When CsCl-type NiAl (ε$_{biax}$ = +4.5% in the (111) plane, all other strains zero) is calculated with GGA-PBE (remark: without LO-TO splitting), the highest zone-center phonon is 279 cm-1.
We ran SevenNet-l3i5+D3(BJ) (machine-learned potential) on YLaO$_3$ (space group No. 156) ((10$\bar{1}$0) in-plane biaxial strain of -1%) (remark: without LO-TO splitting) and found that its highest zone-center phonon is 487 cm-1.
We ran GGA-PBEsol on SnTi$_2$CaO$_6$ (space group No. 225) (remark: without LO-TO splitting) and found that its highest zone-center phonon is 850 cm-1.
We ran MACE-MPA-0 (machine-learned potential) on V$_2$TiHfO$_8$ (space group No. 21) (remark: without LO-TO splitting) and found that its highest zone-center phonon is 762 cm-1.
We ran GGA-PBE on GaYN2 (space group R3m) (remark: without LO-TO splitting) and found that its highest zone-center phonon is 621 cm-1.
We ran GGA-PBE on MgF2 (space group Pa-3) (remark: without LO-TO splitting) and found that its highest zone-center phonon is 445 cm-1. As measured, MgF2 (rutile, P42/mnm) has a highest zone-centre phonon of 511.2 cm⁻¹ (single crystal, 300 K, Raman spectroscopy).
When TaAlO$_4$ (space group No. 119) (ε$_{biax}$ = -3% in the (001) plane, all other strains zero) is calculated with GGA-PBE (remark: without LO-TO splitting), the highest zone-center phonon is 815 cm-1.
We ran PET-OMat-S (machine-learned potential) on LiAuPbAl (space group F-43m) (remark: without LO-TO splitting) and found that its highest zone-center phonon is 202 cm-1.
When MoSnS$_4$ (space group No. 187) (+4.5% [0001] uniaxial strain) is calculated with PET-OMat-S+D3(BJ) (machine-learned potential) (remark: without LO-TO splitting), the highest zone-center phonon is 416 cm-1.
When ordered W$_{0.5}$Mo$_{0.5}$O$_3$ (space group No. 99) (external pressure of 3 GPa) is calculated with GGA-PBE (remark: without LO-TO splitting), the highest zone-center phonon is 1005 cm-1.
We ran PET-OMAD-S (machine-learned potential) on rock-salt HfC (space group Fm-3m) (+2% biaxial strain in the (001) plane, other dimensions held) (remark: without LO-TO splitting) and found that its highest zone-center phonon is 403 cm-1.
When ordered Cd$_{0.5}$Zn$_{0.5}$S (space group No. 156) ((0001) in-plane biaxial strain of -3%) is calculated with r2SCAN meta-GGA (remark: without LO-TO splitting), the highest zone-center phonon is 355 cm-1.